DFT results

r²SCAN gives Nb2C2H (P63/mmc) a magnetic moment of 0.00 μ_B/atom.

r²SCAN gives PdTa2S6 (No. 12) an atomic volume of 18.8 Å³/atom. In experiments on it, the volume is 19.25 Å³/atom (diffraction).

r²SCAN gives Gd3Co11B4 (No. 191) a density of 9.01 g cm⁻³, an E_hull (compound itself excluded from the hull) of 35 meV per atom, a cohesive energy of 5.20 eV per atom and a N(EF) of 0.60 per eV per atom.

GGA-PBE predicts that WSe2 (No. 160) has an E_form of -0.56 eV per atom. Measurements on WSe2 (P63/mmc) find a formation enthalpy of -185.3 kJ/mol (298 K).

r2SCANh gives β-MnO2 (No. 136) a calculated min. direct gap of 1.95 eV and a density of 5.30 g cm⁻³. Measurements on it find a band gap of 0.25 eV (pyrolusite) and a density of 5.03 g/cm³ (pyrolusite, 298 K).

HSE06 predicts that Li4PbO4 (No. 63) has a calculated min. direct gap of 3.01 eV.

r2SCAN+rVV10 predicts that Ba3Sb2B2Se8 (No. 12) has a density of 4.80 g cm⁻³, an E_hull (compound itself excluded from the hull) of 83 meV per atom and a cohesive energy of 4.17 eV per atom.

r2SCAN+U predicts that NaCaMnO4 (No. 43) (remark: the magnetic order is undecided) has a magnetic moment of 0.29 μ_B/atom.

r²SCAN predicts that Ac6CoInGe (No. 71) has a density of 8.20 g cm⁻³, an E_hull (compound itself excluded from the hull) of 56 meV per atom, a cohesive energy of 3.89 eV per atom and a N(EF) of 0.78 per eV per atom.

r²SCAN gives KInSnTe4 (No. 82) a magnetic moment of 0.00 μ_B/atom.

r2SCAN+rVV10 predicts that K2CrBr4 (No. 2) has a density of 3.60 g cm⁻³ and a cohesive energy of 3.19 eV per atom.

GGA-PBE predicts that Sr2Os3B5 (No. 5) has an atomic volume of 14.8 Å³/atom.

r2SCAN+rVV10 predicts that NbAs (No. 109) has an E_form of -0.82 eV per atom.

r2SCAN+U gives Cs2LiCr3F10 (C2/m) an atomic volume of 15.6 Å³/atom.

r²SCAN predicts that LiBO2 (No. 4) has an E_form of -2.54 eV per atom. In the lab, LiBO2 (P21/c) shows a formation enthalpy of -1032.2 kJ/mol, or -2.6745 eV/atom (298.15 K).

HSE06 gives Rb3Bi (No. 176) a calculated bandgap of 0.00 eV.

r²SCAN gives YFeC (P42/mmc) a density of 5.44 g cm⁻³, an E_hull (compound itself excluded from the hull) of 25 meV per atom, a cohesive energy of 5.75 eV per atom and a N(EF) of 0.42 per eV per atom.

GGA-PBE gives Rh2Si (No. 62) an E_form of -0.72 eV per atom.

HSEsol predicts that RbPS3 (No. 20) has a magnetic moment of 0.00 μ_B/atom.

r2SCAN+rVV10 gives TlLaSe4 (No. 125) a magnetic moment of 0.00 μ_B/atom.

PBEsol+DMFT at 600 K, paramagnetic gives TlCoCl3 (No. 194) (double counting: following, kelvin: 600) a calculated energy gap of the paramagnetic state from dynamical mean-field theory of 3.2 eV, a largest long-lived local moment along one axis in paramagnetic DMFT of 2.9 Bohr magnetons and a max. local √⟨m_z²⟩ (DMFT) of 2.88 Bohr magnetons.

r2SCAN+rVV10 predicts that CsMo2FeAs3 (No. 11) has an atomic volume of 24.9 Å³/atom.

PBEsol+DMFT at 600 K predicts that La2NiGaO6 (No. 14) (double counting: following, kelvin: 600) has a share of the density of states projected onto magnetic ions at the poorer edge of that gap of 0.0 %.

DFT (HSE06) predicts that cubic CsFeO2 has an energy gap Eg of the HSE06 starting point for one-shot GW of 4.96 eV.